Computed values

GaScY₂N₄ (#160) / PBEsol / lattice constant a 3.287 Å / lattice constant c 31.43 Å
TiMoS2Te2 (P3m1), P substituting for S (next to 3 Mo), 1 in 8 / r²SCAN+D3(BJ) / lattice constant a 3.450 Å / lattice constant c 12.88 Å / mean distance from the doped site to its 3 nearest neighbours 2.416 Å / change in volume per atom -0.243 %
CdZnCl₃Br (#156) / PBE+D3(BJ) / lattice constant a 3.745 Å / lattice constant c 11.93 Å / density 4.173 g/cm³ / mean distance to the nearest neighbour 2.594 Å / mean distance from Cd to its 6 nearest neighbours 2.632 Å / mean distance from Zn to its 6 nearest neighbours 2.573 Å
wurtzite CdS (#186) / PBE / lattice constant a 4.203 Å / lattice constant c 6.840 Å; vs lab value: a = 4.137 Å (hexagonal)
Hg₅S₄Te (#119) / r2SCAN / lattice constant a 4.314 Å / lattice constant c 29.98 Å
Fe4Ni (Fmmm) / PBE / lattice constant a 2.907 Å / lattice constant b 3.979 Å / lattice constant c 19.93 Å / density 8.129 g/cm³ / mean distance to the nearest neighbour 2.455 Å / shortest distance between two atoms 2.448 Å
Mg₁₇La₂ (#166), Lu_La center, 1 in 4 / r2SCAN / lattice constant a 10.28 Å / lattice constant c 15.23 Å / mean distance from the doped site to its 19 nearest neighbours 3.746 Å / change in volume per atom -1.141 %
AlGaSb₂ (#160) / LDA / lattice constant a 4.298 Å / lattice constant c 21.06 Å / density 5.030 g/cm³ / mean distance to the nearest neighbour 2.627 Å / mean distance from Al to its 4 nearest neighbours 2.637 Å
NaCl-type SnSe, Bi_Sn center, 6.25% Bi / r2SCAN / lattice constant a 6.027 Å / mean distance from the doped site to its 6 nearest neighbours 3.011 Å / change in volume per atom 0.447 %
Cd₂SSe (#115) / PBEsol / lattice constant a 4.214 Å / lattice constant c 5.961 Å / density 5.267 g/cm³ / mean distance to the nearest neighbour 2.561 Å / mean distance from Se to its 4 nearest neighbours 2.624 Å
Mo₂Si₃C₅ (#160), In_Si center (site 3 of 3), 1 in 12 / PBE / lattice constant a 3.158 Å / lattice constant c 40.54 Å / mean distance from the doped site to its 4 nearest neighbours 2.158 Å / change in volume per atom 2.093 %
C14 YMg₂ (#194) / PBEsol / lattice constant a 6.002 Å / lattice constant c 9.744 Å; vs lab value: a = 6.037, c = 9.752 Å (diffraction)
thortveitite-type Mg₂As₂O₇ / r2SCAN / lattice constant a 6.530 Å / lattice constant b 8.537 Å / lattice constant c 4.783 Å; vs lab value: a = 6.567, b = 8.524, c = 4.739 Å (X-ray diffraction, on the paper's own axes)
AlSc₂N₃ (#10), C_N center (site 2 of 4), 4.17% C / PBE / lattice constant a 5.407 Å / lattice constant b 3.115 Å / lattice constant c 7.608 Å / mean distance from the doped site to its 6 nearest neighbours 2.197 Å / change in volume per atom 0.485 %
Hf5Sb4 (P63/mcm), Ta substituting for Hf (14-fold site), 1 in 20 / PBE / lattice constant a 8.769 Å / lattice constant c 5.890 Å / mean distance from the doped site to its 14 nearest neighbours 3.214 Å / change in volume per atom -0.427 %
InScY₂N₄ (#10), Hf_Y center (site 1 of 2), 1 in 8 / PBEsol / lattice constant a 5.721 Å / lattice constant b 3.330 Å / lattice constant c 5.781 Å / mean distance from the doped site to its 6 nearest neighbours 2.262 Å / change in volume per atom -1.503 %
ScSi₂TaO₈ (#119), Ga_Si center (site 2 of 2), 1 in 6 / r2SCAN / lattice constant a 6.504 Å / lattice constant c 6.016 Å / mean distance from the doped site to its 4 nearest neighbours 1.796 Å / change in volume per atom 1.989 %
BiSbTe₃, free-standing 2D crystal / PBEsol / lattice constant a 4.288 Å / lattice constant b 7.435 Å / height between the outermost atoms 7.444 Å
CuBS₂ (#122) / PBE / lattice constant a 5.032 Å / lattice constant c 9.074 Å; vs lab value: a = 5.044, c = 8.947 Å (powder X-ray diffraction)
In₂Cu₂SSe₃ (#5), As_Se center (site 2 of 2), 16.7% As / PBE / lattice constant a 12.97 Å / lattice constant b 5.773 Å / lattice constant c 5.785 Å / mean distance from the doped site to its 4 nearest neighbours 2.500 Å / change in volume per atom -0.114 %
NiFeSi₂ (#4) / PBE / lattice constant a 4.464 Å / lattice constant b 4.487 Å / lattice constant c 4.472 Å / density 6.329 g/cm³ / mean distance to the nearest neighbour 2.320 Å / β of the conventional cell 90.54 °
bcc Ta, Sc_Ta center, 1 in 32 / PBEsol / lattice constant a 3.287 Å / mean distance from the doped site to its 8 nearest neighbours 2.901 Å / change in volume per atom 0.481 %
Mo₄S₅Te₃ (#156), Se_S center (site 1 of 5), 1 in 20 / r²SCAN+D3(BJ) / lattice constant a 3.300 Å / lattice constant c 26.15 Å / mean distance from the doped site to its 3 nearest neighbours 2.547 Å / change in volume per atom 0.458 %
Sn₂TiS₄Se₂ (#156), Al_Sn center (next to 3 S and 3 Se), 12.5% Al / r²SCAN+D3(BJ) / lattice constant a 3.596 Å / lattice constant c 18.03 Å / mean distance from the doped site to its 6 nearest neighbours 2.507 Å / change in volume per atom -1.425 %